Computed values

formula, symmetry, case, functional, remark, top optical phonon [cm-1], lab value
La-Ce-Ir-Ga compound LaCeIr2Ga6, "Amm2, no. 38", -, MACE-MPA-0 (machine-learned potential), without LO-TO splitting, 239, -
Li5HF4, "R-3m, no. 166", "(0001) in-plane biaxial strain of +3%, no out-of-plane cell relaxation", DFT-PBEsol, without LO-TO splitting, 1031, -
ordered Al0.5In1.5O3, "R3, no. 146", -, DFT-PBEsol, without LO-TO splitting, 627, -
Ir2NiAu2, R-3m, -, PET-OMat-S (machine-learned potential), without LO-TO splitting, 221, -
hafnium molybdenum selenide (HfMo4Se10), "P-3m1, no. 164", keeping the HfSn4Se10 lattice, r2SCAN+rVV10, without LO-TO splitting, 219, -
ordered LaTlS0.5Se1.5, "P3m1, no. 156", keeping the Y2Tl2SSe3 lattice, DFT-r2SCAN, without LO-TO splitting, 262, -
L12 SnPd3, -, (111) in-plane biaxial strain of -1.5%, SG4, without LO-TO splitting, 226, -
Sn2PbS2Se, "Cmc2_1, no. 36", -, PET-MAD-S 1.6 (machine-learned potential), without LO-TO splitting, 215, -
francium lithium mercury sulfide (FrLiHgS2), "I-4m2, no. 119", -, DFT-PBEsol, without LO-TO splitting, 300, -
Ni4SnSiO8, F-43m, at 2 GPa, DFT-r2SCAN, without LO-TO splitting, 778, -
rubidium calcium iridium hydride (RbCaIrH6), "F-43m, no. 216", -, MACE-MPA-0 (machine-learned potential), without LO-TO splitting, 2024, -
indium gallium aluminum phosphide (In2GaAl3P6), "C222, no. 21", -, DFT-r2SCAN, without LO-TO splitting, 436, -
YZnSbO, P4/nmm, -, MACE-MPA-0 (machine-learned potential), without LO-TO splitting, 419, -
beryllium selenide (BeSe), "P4/nmm, no. 129", "ε_[100] = -1%, uniaxial", rVV10, without LO-TO splitting, 595, "BeSe (F-43m): highest zone-centre phonon 501 cm⁻¹ (film, Raman scattering)"
cobalt silicide (Co3Si), "P6_3/mmc, no. 194", "ε_[0001] = +1.2%, uniaxial", DFT-r2SCAN, without LO-TO splitting, 360, -
LaTeF, "P-6m2, no. 187", -, DFT-r2SCAN, without LO-TO splitting, 254, -
GaAg2BO4, "I-4, no. 82", "(001) in-plane biaxial strain of +1.5%, no out-of-plane cell relaxation", DFT-PBEsol, without LO-TO splitting, 832, -
Ba2YSbO6, R-3, -, GAM, without LO-TO splitting, 705, -
magnesium aluminum sulfide (MgAl2S4), "P-42m, no. 111", -, PBEsol+D3(BJ), without LO-TO splitting, 497, -
Hf-Mo compound Hf4Mo, "R-3m, no. 166", -, MACE-MPA-0 (machine-learned potential), without LO-TO splitting, 168, -
Ba2CdH6, P-3m1, on the lattice of Ba2MgH6, DFT-PBEsol, without LO-TO splitting, 1206, -
gallium aluminum arsenide (GaAl2As3), "I-4m2, no. 119", -, DFT-PBEsol, without LO-TO splitting, 383, -
CoPtNiAl3, P4mm, -, MACE-MPA-0 (machine-learned potential), without LO-TO splitting, 341, -
strontium oxide (SrO), "P6_3/mmc, no. 194", initialized in the P63/mmc phase, DFT-r2SCAN, without LO-TO splitting, 319, SrO (Fm-3m): highest zone-centre phonon 224 cm⁻¹
ZnCuAgGeTe4, "I-4, no. 82", -, DFT-r2SCAN, without LO-TO splitting, 219, -
Ti-Mo compound Ti5Mo, "Cmmm, no. 65", keeping the V5Mo lattice, DFT-PBEsol, without LO-TO splitting, 327, -
Ir-Cu-Zn-Sn compound IrCuZnSn, "I-4m2, no. 119", -, DFT-PBEsol, without LO-TO splitting, 197, -
HgZn4SeTe4, Cm, "+1.5% biaxial strain in the (001) plane, other dimensions held", DFT-r2SCAN, without LO-TO splitting, 197, -
L12 Pt3V, -, "ε_[001] = +3%, uniaxial", DFT-PBEsol, without LO-TO splitting, 185, -
La-Y-Ag compound LaY4Ag, "P4/mmm, no. 123", -, SevenNet-0 (machine-learned potential), without LO-TO splitting, 128, -
cobalt silicide (Co4Si), "I4/m, no. 87", "-1.5% strain along [001], no Poisson relaxation", DFT-r2SCAN, without LO-TO splitting, 333, -
Na4H2O2BrCl, Pm, -, DFT-HSE06, without LO-TO splitting, 3827, -